Computed values

[DFT-PBEsol] AlGa7P3As5 (Cm, no. 8), +1.6% biaxial strain in the (001) plane: strain energy per atom = 4.398 meV/atom, average in-plane stress (σxx + σyy)/2 (tensile > 0) = 2.167 GPa
[DFT-PBE] alpha-ThSi2-type lanthanum disilicide, +6.75% shear strain between [110] and [001]: calculated E_gap = 0.00 eV; vs experimental value: unstrained LaSi2 (I41/amd): band gap 0 eV (a metal, no gap)
[MACE-MPA-0+D3(BJ) (machine-learned potential)] ordered AlAs0.5Sb0.5 (R3m, no. 160), +2.4% biaxial strain in the (10-10) plane: V/N = 26.2 Å³/atom
[SevenNet-0 (machine-learned potential)] Zr3Ge3N8 (R-3m, no. 166): single-crystal elastic constant C44 = 69.44 GPa
[DFT-PBE] LaLuF6 (P2/m), +1.6% uniaxial strain along [010]: calculated smallest direct gap = 6.499 eV
[DFT-PBE] AlGaBAs3 (P3m1, no. 156), +0.8% biaxial strain in the (0001) plane: softest optical mode frequency at q = 0 (negative if unstable) = 60.61 cm-1
[DFT-PBEsol] Pt2FeMo (Pmmm, no. 47): lattice parameter a = 2.705 Å, lattice parameter b = 3.910 Å, c lattice constant = 5.339 Å, ρ_calc = 15.94 g cm⁻³, average nearest-neighbour interatomic distance = 2.654 Å
[r2SCAN+rVV10] ordered MnS0.5Te0.5 (Pm, no. 6), +1.5% uniaxial strain along [100]: me* = 1.57 m₀